According to DFT (PBEsol), tetragonal Mo2RuCo in P4/mmm has a volume of 13.4 Å³/atom.
According to DFT-LDA, a 2D sheet of Mo3Se5S (remark: doubtful) has an ionization potential of 5.78 eV.
At the DFT (PBEsol) level, Fe2BiAsO6 in R3 shows a formation energy of -1.21 eV/atom.
According to HSE06@PBE, trigonal GaAlN2 in P3m1 ((0001) biaxial strain, ε = -1.5%) has a calculated smallest direct gap of 4.304 eV.
According to DFT-LDA, tetragonal LuTaO4 in P-4m2 has a calculated band gap of 1.96 eV.
At the r2SCAN meta-GGA level, cubic CsO4Cl (uniaxial strain ε = +0.5% along [110]) shows a volume of 20.2 Å³/atom. When unstrained CsO4Cl (F-43m) is measured, the volume is 21.01 Å³/atom (diffraction).
At the DFT-LDA level, hexagonal Pt2Ni2GeSi in P-6m2 shows a density of states within about 0.2 eV of the Fermi level of 0.634 states/eV per atom.
According to DFT (PBE), trigonal GeSi4C4Sn in P3m1 ((11-20) biaxial strain, ε = -1.6%) has a volume of 13.2 Å³/atom.
At the DFT (PBE) level, monoclinic Fe6Co2PtNi3 in Pm ((001) biaxial strain, ε = -1.2%) shows a longest distance from Fe to its first shell of neighbours of 2.730 Å and a strain normal to the (001) plane of 1.683 %.
At the BLYP level, cubic Co3Fe in Pm-3m shows a density of states within about 0.2 eV of the Fermi level of 1.059 states/eV per atom, a spin polarisation near the Fermi level of -73.30 % and a largest spin moment on one atom of 2.673 μB.
According to DFT (PBE), rhombohedral MgZnO2 in R-3m has an energy relative to the P4/mmm structure of 2.00 meV/atom.
According to DFT (PBEsol), anti-Ruddlesden–Popper Ca4Bi2O (uniaxial strain ε = -1.5% along [001]) has a lowest optical phonon at the zone centre (negative if imaginary) of 60.59 cm⁻¹.